Calculated properties

YBiGa2O6 [R3, No. 146] was studied in DFT-PBE, where its ΔH_f equals -2.01 eV/atom. A sheet of ZnSnS2 [R3m] (4 layers) was studied in rev-vdW-DF2, where its cleavage energy equals 0.29 J m⁻². Within DFT-PBE, WTaSi4 [Cmmm] is found to have a volume per atom of 14.2 Å³/atom. PdCu5 [C2/m] was studied in PET-MAD-S 1.6 (machine-learned potential), where its ΔH_f equals -0.04 eV/atom. 1T-HfSe2 [P-3m1] was studied in rSCAN, where its computed minimum direct energy gap equals 1.669 eV. When HfSe2 (P-3m1) is measured, the smallest direct gap is 2.02 eV (1T, reflectivity). the CuZnSSe(11-20) surface [P3m1, No. 156] (5.7 Å thick film) was studied in DFT-PBEsol (remark: doubtful: it includes the strain energy of another functional's geometry), where its surface energy per unit area equals 0.55 J m⁻². Within Stillinger-Weber (force field), Cd2Zn2SeTe3 [R3m, No. 160] is found to have an elastic constant C44 of 19.46 GPa. Within DFT-PBE, the HfVO4(110) surface [I41md, No. 109] (4.7 Å thick film) is found to have a maximum atom-resolved spin moment of 0.701 Bohr magnetons. CoAl (cobalt aluminide) [R-3m, No. 166] was studied in MACE-MPA-0 (machine-learned potential), where its volume per atom equals 12.2 Å³/atom. Hf2ZrCN [R3m, No. 160] was studied in r2SCAN+rVV10, where its N(E) within ~0.4 eV of E_F equals 0.477 states/eV per atom. Within LAK, a two-dimensional structure of MoTe4Br [P-1, No. 2] (2L) is found to have an electron affinity χ of 3.79 eV. Within DFT-PBE, the neutral H(i) defect in B1 vanadium monocarbide (32-atom cell, C-rich growth conditions) (remark: doubtful: it includes the strain energy of another functional's geometry) is found to have a formation enthalpy of 1.75 eV. The N(O) defect (site 2 of 2) in GaAlO3 [R3, No. 146] (1 of 24 replaced) was studied in DFT-PBEsol, where its a-axis length equals 4.926 Å, its c equals 13.81 Å, its average bond length at the dopant site (4 nearest neighbors) equals 2.007 Å and its change in cell volume per atom equals 0.449 %. Within DFT-PBE, Sr4H4BrCl3 [I4mm, No. 107] is found to have a ΔH_f of -1.54 eV/atom. the TiWO5(100) surface [Pmn21, No. 31] (3.8 Å thick film) was studied in DFT-PBE, where its computed minimum direct energy gap equals 2.697 eV. HfZrSi2 [Pmn21, No. 31] was studied in DFT-PBE (remark: doubtful: it includes the strain energy of another functional's geometry), where its ΔH_f equals -0.87 eV/atom. Within DFT-PBEsol, the (010) surface of TaNbAl6 [C2/m] (9.6 Å film) is found to have a work function φ of 4.43 eV. Within DFT-PBE, the Si2CGe(11-20) surface [R3m, No. 160] (7.0 Å thick film) is found to have a work function φ of 4.64 eV. Within DFT-PBEsol, CuCr2S4 (copper thiochromite) [I41/amd, No. 141] is found to have a N(E) within ~0.4 eV of E_F of 0.407 states/eV per atom, a spin polarization near the Fermi level of 80.88 % and a maximum atom-resolved spin moment of 2.746 Bohr magnetons. The (10-10) surface of wurtzite GaN [P63mc] (11.0 Å film) was studied in DFT-PBE, where its electron affinity χ equals 4.04 eV. Experiment gives it an electron affinity of 4.06 eV ((10-10) face, scanning tunnelling spectroscopy in vacuum). the L21 TiCo2Sn(110) surface (4.2 Å thick film) was studied in DFT-PBEsol, where its total magnetic moment per atom equals 0.00 μB per atom. Within SevenNet-0 (machine-learned potential), the neutral Zr(i) defect in Hf3ZrO8 [I-42m, No. 121] (pure-element reservoirs, 24-atom supercell) is found to have a formation enthalpy of 4.70 eV. A two-dimensional structure of TiSnSe4 [P2/m, No. 10] (1 monolayer) was studied in r2SCAN+rVV10, where its work function φ equals 5.81 eV. A (010)-oriented film of Ca2PdCd (~8 Å thick, indexed on the ordered crystal's axes, outermost Ca replaced by Sr) was studied in DFT-PBEsol, where its work function φ equals 2.59 eV. the Ag2BrI(11-20) surface [R3m, No. 160] (4.5 Å thick film) was studied in RPBE+D3, where its electron affinity χ equals 2.93 eV. Nb substituting for Mo in 2H-MoSe2 [P63/mmc] (under +3% of biaxial strain in the (0001) plane, 12.5% Nb) was studied in revPBE, where its computed electronic gap between occupied and empty levels equals 0.000 eV. Ti2Ag [I4/mmm, No. 139] was studied in DFT-r2SCAN, where its N(E) within ~0.2 eV of E_F equals 0.595 states/eV per atom and its average v_F equals 3.804 10⁵ m/s. The neutral V(La) defect in LaNi2P2 [I4/mmm, No. 139] (pure-element reservoirs, 25-atom supercell) was studied in DFT-PBE, where its formation enthalpy equals 4.14 eV. Within HSE06@PBE, a sheet of WSSe [R3m] (1 layer) is found to have a computed bandgap energy of 2.28 eV. As measured, WSSe (R3m) has an optical gap of 1.77 eV (film, 1 layer, 295 K, micro-photoluminescence peak). Within HSE06@PBE, a two-dimensional structure of tetragonal lead monoxide (4L) is found to have a computed bandgap energy of 2.33 eV. Experiment gives bulk PbO (litharge (α, tetragonal), P4/nmm) a band gap of 1.9 eV. Within DFT-PBEsol, LaY3Al4O12 [Im-3m, No. 229] is found to have a volume per atom of 10.1 Å³/atom. The neutral V(Zr) defect in ZrSeF2 [P4/mmm, No. 123] (pure-element reservoirs, 32-atom supercell) was studied in DFT-PBEsol, where its formation enthalpy equals 4.86 eV.